Calculated properties

DFT-PBEsol gives an Au-on-Mg substitution in Mg2Ag5 (space group Immm, no. 71) (10% Au) an a of 2.976 Å, a b lattice parameter of 3.982 Å, a lattice parameter c of 20.40 Å, an average distance from the impurity site to the 12 nearest atoms of 2.901 Å and a relative change in mean atomic volume of -0.840 %.
DFT-r2SCAN gives Re3MoO12 (space group P4/mmm) an a of 5.311 Å and a lattice parameter c of 7.514 Å.
DFT-PBEsol predicts that Nb substituting for Ta (site 1 of 2) in Ta3Mo2C5 (space group C2/m) (1 in 9) (remark: doubtful: the cells may differ in a second way, such as a distortion that only some of them made, so their differences needn't come from the stated change) has an a of 10.35 Å, a b lattice parameter of 3.115 Å, a lattice parameter c of 7.665 Å, an average distance from the impurity site to the 6 nearest atoms of 2.226 Å and a relative change in mean atomic volume of 0.010 %.
rVV10 gives SnGe3S2Se2 (space group Pm) an a of 4.460 Å, a b lattice parameter of 3.920 Å and a lattice parameter c of 11.21 Å.
DFT-PBEsol predicts that MgSiN2 (space group R-3m) has an a of 2.831 Å, a lattice parameter c of 14.57 Å, a crystallographic density Dx of 3.959 g/cm3, an average nearest-neighbour interatomic distance of 1.985 Å and a shortest interatomic distance of 1.928 Å. Experimentally, MgSiN2 (R-3m) has a = 2.838, c = 14.558 Å (powder). Experimentally, MgSiN2 (Pna21) has a density of 3.12 g/cm³ (X-ray density, X-ray powder diffraction).
DFT-PBE predicts that Al substituting for Si in willemite-II Si3N4 (space group I-43d) (1 in 12) has an a of 6.521 Å, an average distance from the impurity site to the 4 nearest atoms of 1.869 Å and a relative change in mean atomic volume of 1.543 %.
DFT-PBEsol gives MoGeSi (space group Pnma, no. 62) an a of 6.199 Å, a b lattice parameter of 3.365 Å, a lattice parameter c of 8.488 Å, a crystallographic density Dx of 7.378 g/cm3, an average nearest-neighbour interatomic distance of 2.535 Å and a shortest interatomic distance of 2.512 Å.
DFT-PBEsol gives a thin (10-10)-oriented layer of Sr (strontium) (about 7 Å thick) an a of 4.175 Å, a b lattice parameter of 6.923 Å, an average nearest-neighbour interatomic distance of 4.062 Å and a thickness t measured between outermost atomic centres of 4.788 Å.
DFT-PBE gives a Ni-on-Co substitution (site 1 of 2) in ordered W0.5Mo0.5Co3 (space group P-6m2, no. 187) (5.56% Ni) an a of 5.106 Å, a lattice parameter c of 4.089 Å, an average distance from the impurity site to the 12 nearest atoms of 2.541 Å and a relative change in mean atomic volume of 0.117 %.
DFT-PBEsol predicts that SrSnCO (space group P3m1) has an a of 3.742 Å and a lattice parameter c of 6.150 Å.
DFT-r2SCAN predicts that a Sr-on-K substitution (4-fold site) in K3TaO8 (space group I-42m, no. 121) (1 in 6) has an a of 6.700 Å, a lattice parameter c of 7.954 Å, an average distance from the impurity site to the 4 nearest atoms of 2.524 Å and a relative change in mean atomic volume of -0.941 %.
DFT-r2SCAN gives Ge substituting for As (site 2 of 5) in In7P2As5 (space group R3m) (6.67% Ge) an a of 4.274 Å, a lattice parameter c of 73.53 Å, an average distance from the impurity site to the 4 nearest atoms of 2.605 Å and a relative change in mean atomic volume of 0.030 %.
PBE+D3(BJ) gives Sb2SeTe2 (space group R3m, no. 160) an a of 4.195 Å, a lattice parameter c of 29.07 Å, a crystallographic density Dx of 6.496 g/cm3, an average nearest-neighbour interatomic distance of 2.954 Å and an average interlayer spacing of 9.688 Å.
DFT-PBEsol gives Sr2AsF (space group P4/mmm, no. 123) (under -3% of biaxial strain in the (001) plane (on the ordered crystal's own axes)) an a of 4.848 Å and a lattice parameter c of 4.104 Å.
PBE+D3(BJ) predicts that ordered GaTe0.5Se0.5 (space group R3m, no. 160) has an a of 3.941 Å and a lattice parameter c of 24.35 Å.
DFT-PBE predicts that a Br-on-Te substitution (next to 6 Ge) in Ge2SbAuTe5 (space group P3m1, no. 156) (1 in 20) has an a of 4.241 Å, a lattice parameter c of 16.89 Å, an average distance from the impurity site to the 6 nearest atoms of 3.109 Å and a relative change in mean atomic volume of 3.945 %.